{"compound": "TiGeO4", "space_group": "P21/c", "method": "PBE", "average nearest-neighbor distance at the 6-coordinate Ti site [Å]": 1.973}
{"compound": "GaAl4P2Sb3", "space_group": "R3m", "system": "-2.25% biaxial strain in the (10-10) plane", "method": "LDA", "average volume per atom [Å³ per atom]": 24.0}
{"compound": "W2V4RuTiO20", "space_group": "Pm", "system": "-1.2% strain applied along the [001] axis", "method": "PET-OMAD-S (machine-learned potential)", "total energy per atom referenced to zero strain [meV atom⁻¹]": 0.728, "applied uniaxial stress (σ > 0 for tension) [GPa]": -1.202}
{"compound": "In8AuSb", "space_group": "C222", "method": "PBEsol", "average volume per atom [Å³ per atom]": 26.1}
{"compound": "wurtzite GaN", "space_group": "P63mc", "system": "on the lattice of AlN", "measured": "unstrained GaN (P63mc): Young's modulus 323 GPa (single crystal, 298 K); unstrained GaN (wurtzite, P63mc): shear modulus 121 GPa (single crystal, indentation), C11 390 GPa (single crystal, bulk), C12 143 GPa, C13 103.7 GPa (0 K, antenna-transmission acoustic resonance), C33 390 GPa (298 K)", "method": "PW91", "isotropic shear modulus μ (Hill approximation) [GPa]": 92.61, "VRH Young's modulus [GPa]": 253.5, "C11 [GPa]": 458.6, "C12 [GPa]": 275.9, "C13 [GPa]": 236.9, "C33 [GPa]": 478.7}
{"compound": "alpha-AlCuCl4", "system": "sheared by +3% between the [001] and [110] axes", "method": "r²SCAN", "hole conductivity effective mass (directional harmonic mean) [m_0]": 2.813}
{"compound": "ordered Mg0.25Zn0.75O", "space_group": "Cc", "method": "r²SCAN", "density ρ [g/cc]": 4.981, "mean nearest-neighbor separation [Å]": 1.968, "a [Å]": 10.38, "b [Å]": 6.490, "unit-cell parameter c [Å]": 5.632, "interaxial angle β in the conventional cell [°]": 90.01}
{"compound": "CuAsF4", "space_group": "Cmmm", "system": "at 8 GPa", "method": "PBE", "maximum atom-resolved spin moment [μB]": 0.000}